## trigonal CdS (P3m1, #156)
PBEsol results
volume: 24.8 Å³/atom
lab value: CdS (F-43m): volume = 24.81 Å³/atom (diffraction)

## cubic MgIrRhAl (F-43m, #216), +1% (001) biaxial strain
SCAN results
volume: 13.7 Å³/atom

## tetragonal Pt4Cd3Al (I4/mmm, #139)
TM results
volume: 16.1 Å³/atom

## CsMg4SbAs2 (P4/mmm), +2% biaxial strain in the (100) plane
LDA results
volume: 28.0 Å³/atom

## hexagonal Mg6MnAs2 (P-62m, #189)
PBEsol results
volume: 19.7 Å³/atom

## ZnCu2Al3 (P4/mmm)
OFR2 results
volume: 13.8 Å³/atom

## cubic Cu3VSe4 (P-43m, #215), initial space group P-43m
PBEsol results
volume: 21.1 Å³/atom

## Heusler FeCo2Ga, -1.6% (001) biaxial strain
mBEEF results
volume: 11.2 Å³/atom
lab value: unstrained FeCo2Ga (Fm-3m): volume = 11.80 Å³/atom (diffraction)

## orthorhombic Pb4SSeTe2 (Imma, #74), ordering with Imma symmetry, 46% of pairs unlike
HSE06 results
volume: 31.1 Å³/atom

## rhombohedral Sr4IrAg3 (R-3m, #166)
HSE06 results
volume: 28.5 Å³/atom

## trigonal Ga5AlP3As3 (P3m1, #156)
PBEsol results
volume: 21.4 Å³/atom

## tetragonal BaLaNiRuO6 (I-4, #82)
PBEsol results
remark: doubtful: a missing or small moment may come from starting with too little spin, or none
volume: 12.1 Å³/atom